DFT (PBEsol) run on Heusler Co2GaMn (Fm-3m, cubic), -0.8% uniaxial strain along [110] (remark: without LO-TO splitting) finished: highest optical phonon frequency at Γ = 273 cm⁻¹ [measured: Co2GaMn (Fm-3m): highest zone-centre phonon 260 cm⁻¹ (film, room-temperature infrared reflectance and transmittance)]
B3LYP run on SiTe2 (silicon ditelluride) (I-42d, tetragonal) finished: calculated Eg^dir = 2.653 eV
G0W0+BSE run on GeMgO6Sc2 (R-3, rhombohedral) finished: exciton binding energy (lowest direct state) = 0.781 eV, energy of the first bright exciton = 7.123 eV, RI at 589 nm (incl. excitons) = 1.972
HSE12s run on HI2Nd (P63/mmc, hexagonal) finished: calculated Eg = 3.54 eV
SevenNet-0 (machine-learned potential) run on CuHf4Pt (P4/mmm, tetragonal) finished: formation enthalpy = -0.44 eV atom⁻¹
DFT (PBEsol) run on InNbCu4 (F-43m) finished: min. optical phonon freq. at Γ (imag. as negative) = 90.33 cm⁻¹
HSE06 hybrid DFT run on Mg2Cd2HgTe5 (R3m), -1.2% biaxial strain in the (0001) plane finished: mean atomic volume = 34.2 Å³/atom
DFT (PBEsol) run on GeTiZn2 (P4/mmm, tetragonal), on the lattice of HfZn2Ge finished: electronic DOS in a window of about ±0.2 eV centered on the Fermi energy = 0.403 states/eV per atom, Fermi velocity averaged over the Fermi surface = 5.468 10⁵ m/s, intraband plasma frequency ωp (isotropic average) = 5.092 eV, in-plane Drude plasma frequency = 5.215 eV, c-axis Drude plasma frequency = 4.835 eV, direction-averaged resistivity scaling figure of merit (ρ0λ) = 13.73 10⁻¹⁶ Ω m²
PET-OMat-S (machine-learned potential) run on Ti6HfAl (P-6m2), -0.5% biaxial strain in the (0001) plane finished: min. optical phonon freq. at Γ (imag. as negative) = 50.52 cm⁻¹
DFT (PBEsol) run on Ca5O6V (C2/m, monoclinic), -1% uniaxial strain along [010] (remark: not the ground state) finished: min. optical phonon freq. at Γ (imag. as negative) = 182.7 cm⁻¹
DFT (PBEsol) run on AsCsS2 (R-3m, rhombohedral) finished: incompressibility = 48 GPa
MACE-MPA-0 (machine-learned potential) run on AgMgO2 (Cmmm, orthorhombic) finished: isotropic shear modulus μ (Hill approximation) = 41.70 GPa, Hill-averaged Young's modulus = 113.6 GPa, Poisson's ratio (Hill) = 0.362, vL (polycrystal) = 5.677 km s⁻¹, speed of sound (shear waves, polycrystal) = 2.638 km s⁻¹, elastic Debye temperature θD = 393.3 K
PET-OMat-S (machine-learned potential) run on 4H-carborundum, +1.5% shear strain between [0001] and [1-100] finished: energy difference ΔE with respect to the unstrained lattice = 1.136 meV per atom, stress in shear = 2.331 GPa
SCAN run on ZrNiAl-type RuScSi finished: calculated Eg = 0.00 eV [measured: RuScSi (Pnma): band gap 0 eV (a metal, no gap)]
DD-RSH-CAM run on CsGeS2Te (P1, triclinic) finished: calculated Eg = 2.59 eV
DFT (PBEsol) run on AlMg2Zn3 (R-3m, rhombohedral), +1.6% biaxial strain in the (0001) plane (remark: doubtful: the k-mesh, or the interpolation on it, may be too coarse; without LO-TO splitting) finished: highest optical phonon frequency at Γ = 352 cm⁻¹
r2SCAN+D3(BJ) run on Sr6CuN (C2/m) finished: electronic DOS in a window of about ±0.2 eV centered on the Fermi energy = 0.716 states/eV per atom
r2SCAN meta-GGA run on BaSrCd2F8 (Cm) finished: formation enthalpy = -3.29 eV atom⁻¹
DFT (PBEsol) run on LiRuZn2 (P4/mmm, tetragonal) (remark: without LO-TO splitting) finished: highest optical phonon frequency at Γ = 404 cm⁻¹
BEEF-vdW run on Al2Bi3Ga3Sb2 (C2, monoclinic) finished: mean atomic volume = 32.8 Å³/atom
SG4 run on Al2MoRu3 (P4/mmm, tetragonal), on the lattice of MoRu3Si2 finished: min. optical phonon freq. at Γ (imag. as negative) = 134.8 cm⁻¹
PET-OMat-S (machine-learned potential) run on As3In4N (Pmm2, orthorhombic), on the lattice of In4NP3 finished: min. optical phonon freq. at Γ (imag. as negative) = 25.83 cm⁻¹
PET-OMat-S (machine-learned potential) run on tetragonal silicon(IV) sulfide, +0.5% uniaxial strain along [100] (remark: without LO-TO splitting) finished: highest optical phonon frequency at Γ = 528 cm⁻¹ [measured: unstrained SiS2 (bulk chain structure of edge-sharing tetrahedra, Ibam): highest zone-centre phonon 630 cm⁻¹ (Raman)]
r2SCAN meta-GGA run on NbB2 (I41/amd) finished: formation enthalpy = -0.74 eV atom⁻¹ [measured: NbB2 (P6/mmm): formation enthalpy -251.2 kJ/mol (298 K)]
HSE06 hybrid DFT run on BIn3P4 (P-4m2, tetragonal) finished: calculated Eg = 1.01 eV
PET-OMat-S (machine-learned potential) run on AgAuGa4In2La2 (C2, monoclinic), +1.6% biaxial strain in the (001) plane, other dimensions held finished: min. optical phonon freq. at Γ (imag. as negative) = 35.09 cm⁻¹
PET-OMat-S (machine-learned potential) run on LiPdZr4 (P4/mmm, tetragonal) finished: incompressibility = 64 GPa
DFT (PBEsol) run on BaGe2MgPt (I-4m2, tetragonal) finished: incompressibility = 71 GPa
rVV10 run on BiSbSnTe4 (R3m, rhombohedral) finished: mean atomic volume = 34.8 Å³/atom
rVV10 run on AgHS (Aem2, orthorhombic), -1.5% biaxial strain in the (100) plane (remark: without LO-TO splitting) finished: highest optical phonon frequency at Γ = 2388 cm⁻¹
SCAN+rVV10 run on ZnIn2SnO6 (R-3) finished: electron effective mass = 0.21 m₀
r2SCAN meta-GGA run on MgZn5S3Se3 (P3m1) (remark: doubtful) finished: κl,avg (300 K) = 11.60 W m-1 K-1, c-axis lattice thermal conductivity at 300 K = 7.988 W m-1 K-1